First-principles data

[r2SCAN] Ti-Ta-Al compound Ti4TaAl3 (P4/mmm): ΔE for the lowest-energy site swap of two unlike atoms = 0.10 eV
[LDA] Ca2InPN4 (Pmn21): magnetic moment = 0.00 μB/atom
[r2SCAN] cobalt silicide Co5Si3 (P63/mcm): calculated density = 7.20 g cm⁻³, formation energy ΔEcp relative to the most competing phases = 47 meV/atom, cohesive energy Ec = 5.02 eV per atom, electronic density of states at the Fermi level N(EF) = 0.59 per eV per atom
[HSE06] copper titanium tantalum oxide Cu8Ti15TaO40 (P1): formation energy from the elements = -2.52 eV per atom
[r2SCAN] barium beryllium phosphide Ba2BeP2 (Ibam), (110) slab: surface energy γ = 0.44 J m-2
[vdW-DF-cx] Sr2Bi2Se5 (P-3m1): calculated density = 6.26 g cm⁻³, formation energy ΔEcp relative to the most competing phases = 31 meV/atom
[r2SCAN] Sc2CuAl3 (R-3m): ΔE for the lowest-energy site swap of two unlike atoms = 0.19 eV
[r2SCAN] orthorhombic perovskite LaInO3, C_i (remark: with one O atom pushed out of its site): single-atom carbon binding energy in the host = -5.27 eV, volume change on inserting one C atom = 12.6 Å3
[HSE06] TlGe3SbTe5 (Cm): formation energy from the elements = -0.10 eV per atom
[r²SCAN+U] K2MgNiF6 (P4/mmm): shear modulus = 49 GPa, tensile modulus = 122 GPa
[r2SCAN] lithium titanium vanadium oxide Li3TiV2O6 (C2/m): shear modulus = 83 GPa, tensile modulus = 206 GPa
[r2SCAN] strontium zirconium nitride Sr4ZrN4 (P-1), (110) slab: surface energy γ = 0.93 J m-2
[RPBE] Ba-Pt-Sn compound BaPtSn3 (I4mm) (remark: −0.60 eV on another face): RPBE-calculated adsorption energy E_ads for OH = -0.27 eV
[r2SCAN] OsAl2 (P6422), no spin: shear modulus = 127 GPa, tensile modulus = 316 GPa
[r2SCAN] dysprosium copper silicide DyCuSi (P63/mmc): H adsorption energy (r2SCAN) = -1.14 eV, ΔE_CO* (r2SCAN) = -1.41 eV, difference in adsorption energy (H minus CO) at the r2SCAN level = 0.27 eV
[HSE06+D3] Cd2ZnO3 (Imm2): computed bandgap = 1.28 eV
[HSE06 with spin-orbit coupling where it matters, over all directions] BaTaO2N (P4/mmm): electron effective mass m* = 0.39 m₀
[DD-RSH-CAM with spin-orbit coupling] Ga2AlN3 (Cmc21): computed bandgap = 4.59 eV [lab value: Ga2AlN3 (alloy, P63mc): band gap = 4.09 eV (film, photoluminescence peak)]
[r2SCAN] Gd-Cu-Tl compound Gd2Cu2Tl (Cmmm): formation energy from the elements = -0.32 eV per atom
[r²SCANh] Al2GeTe (I-42d): volume = 26.6 Å³ per atom
[r2SCAN] YCoSn (Pnma), neutral Y vacancy, Y-rich: E_form = 3.36 eV
[r2SCAN] Zr4C3N (R-3m), Cu_i: single-atom copper binding energy in the host = -5.14 eV, volume change on inserting one Cu atom = 14.6 Å3, ΔM_tot of the cell on adding one Cu atom = 0.00 Bohr magnetons
[r²SCAN+rVV10] Li2SiF6 (P321): magnetic moment = 0.00 μB/atom
[HSE06] Cu5(NH3)4(CN)6 (P21/c): computed bandgap = 3.02 eV